Simulation summary

ScHfMn4 in P4/mmm, on the lattice of ScTiMn4 by DFT-PBEsol => magnetic moment 0.00 Bohr magnetons per atom
CaFe2Si2 in I4/mmm, at 2 GPa by r2SCAN+SOC => magnetic moment 0.80 Bohr magnetons per atom
Al11 Cr4 in No. 2, at 12 gigapascals by rSCAN (remark: doubtful: the cells may differ in a second way, such as a distortion that only some of them made, so their differences needn't come from the stated change) => magnetic moment 0.07 Bohr magnetons per atom
Ca1 Mn1 O2 in No. 123, constrained to the CaFeO2 lattice by TPSS => magnetic moment 0.83 Bohr magnetons per atom
rhombohedral CoLa2MnO6 by DFT-PBEsol => magnetic moment 0.60 Bohr magnetons per atom [experiment: CoLa2MnO6 (P21/c): saturation moment per atom 0.568 μB (powder, 5 K, vibrating-sample magnetometry at 5 T)]
Fe1 Mn2 Pd9 in No. 164 by r2SCAN+rVV10 => magnetic moment 1.20 Bohr magnetons per atom
Co3 Fe2 Pt1 Re4 in No. 99 by r2SCAN+SOC => magnetic moment 0.96 Bohr magnetons per atom
Gd2C in R-3m, -2% uniaxial strain along [0001] by DFT-r2SCAN => magnetic moment 5.19 Bohr magnetons per atom [experiment: unstrained Gd2C (anti-CdCl2-type layered rhombohedral, R-3m): saturation moment per atom 5.2 μB (single crystal, 2 K, vibrating sample magnetometry)]
Cu3 Ti2 in No. 129, biaxial ε∥ = +2.4%, (001) plane by DFT-PBEsol => magnetic moment 0.06 Bohr magnetons per atom
half-Heusler VCoSb, ferromagnetic alignment by DFT-PBEsol => magnetic moment 0.33 Bohr magnetons per atom [experiment: VCoSb (C1b, F-43m): saturation moment per atom 0.06 μB (annealed at 850 C, weak itinerant ferromagnet, static magnetization)]
Al2 Co7 in No. 164, FM state by DFT-PBEsol => magnetic moment 1.07 Bohr magnetons per atom
NiIn2O4 in Imma by DFT-PBEsol => magnetic moment 0.28 Bohr magnetons per atom
Fe2 O9 Sr3 Ti1 in No. 123, uniaxial [110] strain of +1.6%, laterally clamped by TASK => magnetic moment 0.53 Bohr magnetons per atom
Co1 Pt7 in No. 225, biaxial ε∥ = -1%, (001) plane by DFT (LDA) (remark: doubtful) => magnetic moment 0.44 Bohr magnetons per atom
NbCo3 in Fm-3m, on the lattice of NbCu3 by DFT-PBEsol => magnetic moment 0.94 Bohr magnetons per atom [experiment: unstrained NbCo3 (C15, Fd-3m): saturation moment per atom 0.128 μB]
Hf2VS6 in R-3 by rMGGAC => magnetic moment 0.11 Bohr magnetons per atom
Mo3Pt3Co2 in Pmm2, on the lattice of Mo3Ru3Co2 by DFT-r2SCAN => magnetic moment 0.41 Bohr magnetons per atom
Cr1 Ir1 Ti1 Zn1 in No. 216, uniaxial [001] strain of -2% by optB88-vdW => magnetic moment 0.73 Bohr magnetons per atom
Fe3Si2 in R-3m, -0.75% biaxial strain in the (0001) plane by OFR2 => magnetic moment 0.98 Bohr magnetons per atom
cadmium selenochromite in No. 227, constrained to the CdCr2S4 lattice by BLYP => magnetic moment 0.85 Bohr magnetons per atom [experiment: unstrained CdCr2Se4 (spinel, Fd-3m): saturation moment per atom 0.771 μB (4 K)]
Cu2 H3 O10 Rb1 S2 in No. 12 by B3PW91 (remark: not the ground state) => magnetic moment 0.11 Bohr magnetons per atom
Mn1 Pd6 Ta1 in No. 123, at 5 gigapascals by DFT-PBEsol => magnetic moment 0.56 Bohr magnetons per atom
S3 Se1 Sn1 V1 in No. 6, constrained to the TaSnS3Se lattice by r2SCAN+rVV10 => magnetic moment 0.17 Bohr magnetons per atom
Heusler Co2MnGa in Fm-3m, -2.4% uniaxial strain along [110], other dimensions held by DFT-r2SCAN => magnetic moment 1.06 Bohr magnetons per atom [experiment: unstrained Co2MnGa (L21 full Heusler (Cu2MnAl type), Fm-3m): saturation moment per atom 1.012 μB (magnetometry)]